First-principles data

Crystal, Space group, Case, Functional, Remark, Result, observed
Nb2HfCN2, I4/mmm, -, r2SCAN, -, mean atomic volume 11.3 Å^3/atom, -
Ca2ZnN2, I4/mmm, -, PET-OMat-S (machine-learned potential), -, mean atomic volume 16.4 Å^3/atom, volume 16.26 Å³/atom (diffraction)
Zn3STe2, "I-4m2, #119", -, LDA, doubtful: it includes the strain energy of another functional's geometry, formation energy -0.51 eV per atom, -
ordered AlAs0.5Sb0.5, "P-4m2, #115", -, PBEsol, -, formation energy -0.25 eV per atom, -
ordered RuGe0.5Si0.5, "P4/mmm, #123", -, r2SCAN, -, room-temperature resistivity 5.0 μΩ cm, -
ordered Mo0.5W0.5C, "Pmm2, #25", (1+1) SL, PBE, -, "density of states N(E) averaged over approximately EF ± 0.4 eV 0.189 states/eV per atom; direction-averaged ωp 3.760 eV; bulk resistivity × MFP, directional mean 19.76 10⁻¹⁶ Ω m²", -
CaCd2P2, "P-3m1, #164", "(0001) in-plane biaxial strain of +2.4%, no out-of-plane cell relaxation", PBEsol, -, mean nearest-neighbour (NN) spacing 2.721 Å; shortest bond length from P to its first coordination sphere 2.647 Å; distance from phosphorus to the furthest atom in its first coordination sphere 3.016 Å, -
LiTiO2, I41/amd, -, PBEsol, without LO-TO splitting, top zone-centre optical mode 516 cm⁻¹, -
ordered Sc0.5Al0.5N, "P-4m2, #115", "(100) biaxial strain, ε = +0.75%", GLLB-SC, -, me* 0.70 m₀, -
scheelite-type lead molybdate, -, -, PBEsol, -, "elastic constant C13 53.90 GPa; elastic constant C33 96.06 GPa; elastic constant C44 25.93 GPa; polycrystalline Poisson's ratio ν (Hill average) 0.341; aggregate compressional wave velocity VP 3.990 km s⁻¹; speed of sound (shear waves, polycrystal) 1.959 km s⁻¹", "C13 52.8 GPa (experiment of Coquin 1971), C33 95.2 GPa (experiment of Gabrielyan 1975), C44 26.7 GPa (wulfenite, 298 K), Poisson's ratio 0.342 (298 K, Hill average from single-crystal elastic constants, ultrasonic pulse), longitudinal speed of sound 3.83 km/s (298 K), transverse speed of sound 1.876 km/s (298 K, Hill average from single-crystal elastic constants, ultrasonic pulse)"
PtCuAl2, "P-6m2, #187", -, vdW-DF-C09, doubtful, average Fermi velocity 6.743 10⁵ m/s, -
rock-salt CaO, Fm-3m, -, LDA, -, harmonic average of the effective mass of holes over crystal directions 0.818 m₀, -
wurtzite BP, P63mc, at 3 GPa, PBEsol, -, lattice parameter along the a axis 3.164 Å; unit cell dimension c 5.251 Å; volumetric mass density 3.047 g/cm³; mean nearest-neighbour (NN) spacing 1.943 Å; shortest bond length from B to its first coordination sphere 1.943 Å; distance from boron to the furthest atom in its first coordination sphere 1.964 Å, BP (F-43m) at ambient pressure: density 2.9 g/cm³
Al2Sn, "Fm-3m, #225", -, PBEsol, doubtful: the cell is unstable against strain in DFT, elastic constant C11 34.02 GPa; elastic constant C12 57.20 GPa; elastic constant C44 -11.13 GPa, -
face-centered tetragonal indium, -, applied [001]–[100] shear of +1.5%, PBEsol, -, density of states N(E) averaged over approximately EF ± 0.2 eV 0.442 states/eV per atom; average Fermi velocity 15.13 10⁵ m/s; E_strained − E_unstrained 0.194 meV atom⁻¹; σ_shear 0.137 GPa, -
AlB2-type magnesium diboride, -, -, PBE, -, mean atomic volume 9.6 Å^3/atom, volume 9.68 Å³/atom (diffraction)